## Hf2PtS6 (P-3m1), arsenic-on-sulfur substitution (site 3 of 3), sublattice concentration 1/24
r2SCAN+D3(BJ) results
lattice parameter along the a axis: 3.601 Å
unit-cell edge length c: 16.74 Å
average bond length at the dopant site (3 nearest neighbors): 2.638 Å
relative variation of the volume per atom: -1.133 %

## (10-10)-oriented SrNiO3 surface (P6_3mc), film thickness 9.3 Å
SOGGA results
remark: doubtful: it includes the strain energy of another functional's geometry
surface energy γ: 0.65 J m⁻²

## (10-10)-oriented LaY2In6 surface (P6/mmm), film thickness 14.7 Å
DFT (LDA) results
remark: doubtful
density of states within about 0.2 eV of the Fermi energy: 0.621 states/eV per atom

## Zr5SnSb2 (C2/c), In substituting for Sn, 1 in 4
AM05 results
remark: doubtful: it includes the strain energy of another functional's geometry
ΔE_sub: 0.46 eV

## Pt10GeSi4 (C2/m), copper-on-platinum substitution (next to 1 Ge, 6 Pt and 3 Si), with 5% copper
DFT-PBEsol results
density of states within about 0.4 eV of the Fermi energy: 0.260 states/eV per atom

## Sr3Sb2S4Te2 (R-3m), neutral tellurium self-interstitial, 33-atom supercell
HSE06+D3(BJ) results
calculated widest DOS gap near the Fermi level EF: 1.126 eV
calculated HOMO-LUMO energy gap ΔEHL: 1.126 eV

## Y3Zn2Ga, (110) surface slab, approximately 8 Å thick, with In on the outermost Ga sites
hybrid DFT (HSE06) results
calculated VBM–CBM gap: 0.00 eV

## (101)-oriented CoAuSn4 surface (P4/mmm), film thickness 14.8 Å
DFT-PBEsol results
work function: 4.23 eV

## SrCd6Zn2Ag2 (Amm2)
DFT (r2SCAN) results
mean bond length at the Ag site for 8-fold coordination: 2.849 Å

## VRhNi2 (P4/mmm)
DFT-PBEsol results
calculated VBM–CBM gap: 0.00 eV

## (110)-oriented Nb5Mn4Ru surface (P4/mmm), film thickness 4.3 Å
hybrid DFT (HSE06) results
magnetization M: 0.65 μB per atom

## Fe4Co6Ni5Pd (P1)
MACE-MPA-0 (machine-learned potential) results
bulk modulus B0: 176 GPa

## Zr2Sn (Pnma), (100) surface, 5.9 Å film
r2SCAN+SOC results
surface energy γ: 1.55 J m⁻²

## Sc2PAs (R-3m), antimony-on-phosphorus substitution, sublattice concentration 1/13
rev-vdW-DF2 results
density of states within about 0.4 eV of the Fermi energy: 0.158 states/eV per atom

## (100)-oriented EuRhSi3 surface (I4mm), film thickness 4.2 Å
DFT (r2SCAN) results
density of states within about 0.2 eV of the Fermi energy: 0.915 states/eV per atom
spin polarisation of the electronic states near the Fermi level: 61.11 %
largest atomic spin magnetic moment: 6.457 μ_B

## BaOsTeO6 (P312), neutral barium self-interstitial, 27-atom simulation cell, with respect to the elemental phases
rSCAN results
remark: doubtful: it includes the strain energy of another functional's geometry
E_form: -1.80 eV

## (001)-oriented Pb2SO4F2 surface (C2/c), film thickness 16.4 Å
hybrid DFT (HSE06) results
mean NN distance: 1.888 Å
film thickness t from the outermost nuclear positions: 14.81 Å
shortest nearest-neighbor distance: 1.466 Å

## Mg4PdAl, (100) surface slab, approximately 10 Å thick, with Ag on the outermost Mg sites
DFT-PBEsol results
work function: 4.43 eV

## Cu5Al2 (R-3m)
DFT (r2SCAN) results
lattice parameter along the a axis: 2.659 Å
unit-cell edge length c: 42.85 Å
ρ: 7.059 g/cm³
mean NN distance: 2.543 Å
shortest nearest-neighbor distance: 2.528 Å

## CaZnP (C2/m)
N12 results
hole effective mass (harmonic mean over directions): 1.281 m0
VRH shear modulus G: 33.39 GPa
polycrystalline Young's modulus (Hill): 85.54 GPa
VRH Poisson's ratio: 0.281
longitudinal acoustic velocity (polycrystalline average): 5.394 km s⁻¹

## CoAuAgSn2 (P3m1), neutral missing gold atom, 30-atom supercell
DFT-PBEsol results
remark: doubtful
net spin magnetisation per cell: 0.000 μ_B

## TiRuNiAl (F-43m), Mn substituting for Ni, 1 in 8
DFT (r2SCAN) results
lattice parameter along the a axis: 5.954 Å
average bond length at the dopant site (8 nearest neighbors): 2.545 Å
relative variation of the volume per atom: -0.240 %

## VHf2S6 (P-31m)
DFT (LDA) results
magnetization M: 0.11 μB per atom

## Ti3GaO (Cmcm), (110) surface, 11.8 Å film
DFT-PBEsol results
calculated VBM–CBM gap: 0.00 eV
experimental value: bulk Ti3GaO (Cmcm): band gap = 0 eV (metallic, no gap)